trigonal In₆PAs₅ (P3m1), +2.4% biaxial strain in the (0001) plane; GFN1-xTB (tight binding); lowest zone-center optical phonon frequency (negative if imaginary): 13.18 cm^-1
SiO2 (P3121), +2.4% biaxial strain in the (0001) plane; r2SCAN; lowest zone-center optical phonon frequency (negative if imaginary): 115.8 cm^-1; direction-averaged optical dielectric constant: 2.331; n∞ (orientational average): 1.527; double refraction (ne − no): 0.001; vs expt.: unstrained SiO2 (quartz, P3121): refractive index = 1.54 (rounded), size of the birefringence = 0.00903 (single crystal, at 656 nm); unstrained SiO2 (α-quartz, P3121): electronic permittivity = 2.4
ScAlPAs (Pmn21), on the lattice of InAlPAs; PET-OMat-S (machine-learned potential); lowest zone-center optical phonon frequency (negative if imaginary): 63.68 cm^-1
AuCu2Cl3 (Cmc21); SevenNet-0 (machine-learned potential) (remark: doubtful: it relaxed to a cell whose proportions differ from the given one's by over 8%); lowest zone-center optical phonon frequency (negative if imaginary): -83.32 cm^-1
orthorhombic ordered Ge₀.₃₇₅Si₀.₆₂₅ (Cmm2), -1.6% uniaxial strain along [010]; MACE-MPA-0 (machine-learned potential); lowest zone-center optical phonon frequency (negative if imaginary): 104.7 cm^-1
CoMg2 (P-3m1); PET-OMat-S (machine-learned potential); lowest zone-center optical phonon frequency (negative if imaginary): 128.3 cm^-1
hexagonal GaBNAs (P6̄m2); LDA; lowest zone-center optical phonon frequency (negative if imaginary): 31.66 cm^-1
ReMoS₄, two-dimensional structure, +1% biaxial strain in its plane; LDA; lowest zone-center optical phonon frequency (negative if imaginary): 112.6 cm^-1
rhombohedral Be₂KBO₃F₂ (R32); PBEsol; lowest zone-center optical phonon frequency (negative if imaginary): 77.45 cm^-1; direction-averaged optical dielectric constant: 2.221; n∞ (orientational average): 1.490; double refraction (ne − no): -0.092; vs expt.: refractive index = 1.487 (at 400 nm, in the basal plane), size of the birefringence = 0.088 (at 400 nm, optically negative)
rhombohedral BiKO₂ (R3̄m); SevenNet-0 (machine-learned potential); lowest zone-center optical phonon frequency (negative if imaginary): -40.83 cm^-1
InBSb2 (P3m1); PBE; lowest zone-center optical phonon frequency (negative if imaginary): 35.70 cm^-1
orthorhombic ZnHgCdSe₃ (Imm2); LDA; lowest zone-center optical phonon frequency (negative if imaginary): 27.86 cm^-1
rhombohedral AlInO₃ (R3̄c), on the lattice of YAlO3; MACE-MPA-0 (machine-learned potential); lowest zone-center optical phonon frequency (negative if imaginary): -136.9 cm^-1
cubic GaP (Pa3̄), on the lattice of GaAs; PBEsol; lowest zone-center optical phonon frequency (negative if imaginary): 79.35 cm^-1
tetragonal ordered Hf₀.₇₅Zr₀.₂₅Se₂ (P4̄m2); MACE-MPA-0 (machine-learned potential); lowest zone-center optical phonon frequency (negative if imaginary): -37.62 cm^-1
tetragonal ZrSc₂PbO₆ (I4̄2m); MACE-MPA-0 (machine-learned potential); lowest zone-center optical phonon frequency (negative if imaginary): -258.3 cm^-1